Experiment gives unstrained Cu2ZnGeS4 (I-4) a = 5.342, c = 10.51 Å (X-ray diffraction). Experiment gives unstrained Cu2ZnGeS4 (orthorhombic wurtz-stannite, Pmn21) a density of 4.37 g/cm³ (observed). HSE06 hybrid DFT predicts that kesterite CZGeS (+3% biaxial strain parallel to (100)) has a c-axis lattice parameter of 10.88 Å, a crystal density of 4.212 g/cm^3, an average nearest-neighbor distance ⟨d_NN⟩ of 2.291 Å, a d_min(S–first shell) of 2.254 Å, a maximum distance from S to its first-shell neighbors of 2.367 Å and a perpendicular strain ε_⊥ along the (100) normal of -3.484 %. r2SCAN meta-GGA gives Mg₂LiGaS₄ (space group No. 121) an average volume per atom of 21.5 A^3/atom. r2SCAN+SOC predicts that CrFe₂ScN (space group No. 123) has a DOS within ~0.4 eV of E_F of 0.578 states/eV per atom, a largest local magnetic moment (spin contribution) of 2.271 μB and a largest absolute orbital contribution to an atom's magnetic moment of 0.034 μB. r2SCAN+D3(BJ) predicts that Zn₆TiO₈ (space group No. 225) has a formation energy from the elements of -1.87 eV/atom. Experimentally, unstrained HfO2 (monoclinic, P21/c) has a thermal conductivity of 1.14 W/(m K). r2SCAN meta-GGA gives baddeleyite-type hafnium(IV) oxide (-1% biaxial strain parallel to (010)) a lowest optical phonon frequency at Γ (imaginary shown as negative) of 133.4 1/cm, a mean phonon thermal conductivity κ_ph at a temperature of 300 K of 14.27 W/(m·K) and a direction-averaged lattice contribution to the thermal conductivity at 300 K with every element isotopically pure of 14.33 W/(m·K). MACE-MPA-0 (machine-learned potential) gives YPdSi₂ (space group No. 166) a lowest optical phonon frequency at Γ (imaginary shown as negative) of 127.1 1/cm. r2SCAN meta-GGA predicts that ScAuCo₄ (space group No. 216) has an average volume per atom of 13.3 A^3/atom. PET-MAD-S 1.6 (machine-learned potential) predicts that Y₂GaSi₂ (space group No. 71) (remark: without LO-TO splitting) has a highest optical phonon frequency at Γ of 382 1/cm. DFT (PBEsol) predicts that LaCu₂BiO₂Se₂ (space group No. 99) has a unit cell dimension a of 3.964 Å, a c-axis lattice parameter of 8.728 Å, a crystal density of 8.049 g/cm^3 and an average nearest-neighbor distance ⟨d_NN⟩ of 2.397 Å. HSE06 hybrid DFT predicts that Nb₂WMo (space group No. 99) has a lowest optical phonon frequency at Γ (imaginary shown as negative) of 131.8 1/cm. LDA+SOC predicts that white tin (elemental tin) (-1% axial strain in the [001] direction) has a DOS within ~0.2 eV of E_F of 0.457 states/eV per atom, an average Fermi velocity of 12.76 10⁵ m/s, a strain energy per atom of 0.659 meV/atom and a σ (uniaxial, tension positive) of -0.839 GPa. TM gives ScInGaN₃ (space group No. 156) (uniaxially strained by +1.5% along [0001], zero transverse strain) a computed lowest direct bandgap of 1.594 eV. r2SCAN+D3(BJ) predicts that PtNiSe₄ (space group No. 10) has a lowest optical phonon frequency at Γ (imaginary shown as negative) of 107.0 1/cm. r2SCAN meta-GGA predicts that InAlP₂ (space group No. 160) (+3% biaxial strain parallel to (112̄0)) has a perpendicular strain ε_⊥ along the (112̄0) normal of -1.715 %. r2SCAN meta-GGA predicts that Sr2LaNi (space group P4mm) has a product of resistivity and electron mean free path in the ab plane of 20.80 10⁻¹⁶ Ω m² and a product of resistivity and electron mean free path along the c direction of 23.12 10⁻¹⁶ Ω m². DFT (PBEsol) gives CuAgZnSiSTe₃ (space group No. 1) a lowest optical phonon frequency at Γ (imaginary shown as negative) of 41.08 1/cm. MS-PBEl gives LuScTa₂O₈ (space group No. 3) an average volume per atom of 12.3 A^3/atom. optB88-vdW predicts that Ba₃Ti₂S₇ (space group No. 139) has a DOS within ~0.4 eV of E_F of 0.245 states/eV per atom. r2SCAN meta-GGA predicts that ScAgGa (space group Imm2) has an average volume per atom of 18.5 A^3/atom. DFT (PBEsol) predicts that SbSeO (space group I4/mmm) (on the lattice of SbSO) (remark: without LO-TO splitting) has a highest optical phonon frequency at Γ of 408 1/cm. PET-OMat-S (machine-learned potential) gives KRhSe₂ (space group No. 164) a Voigt–Reuss–Hill shear modulus of 28.59 GPa, a Hill-averaged Young's modulus of 72.43 GPa, an elastic stiffness constant C11 of 104.0 GPa, an elastic stiffness constant C12 of 32.69 GPa, an elastic stiffness constant C13 of 30.61 GPa and an elastic stiffness constant C33 of 75.24 GPa. WC predicts that 2H-SiGe (external pressure of 2 GPa) has an average volume per atom of 20.9 A^3/atom. DFT (PBEsol) gives Be₂TeO (space group No. 8) an effective mass of electrons of 0.84 mₑ. HSE06 hybrid DFT predicts that Hf₂Ta₃MoC₆ (space group No. 164) has a computed band-gap energy of 0.00 eV.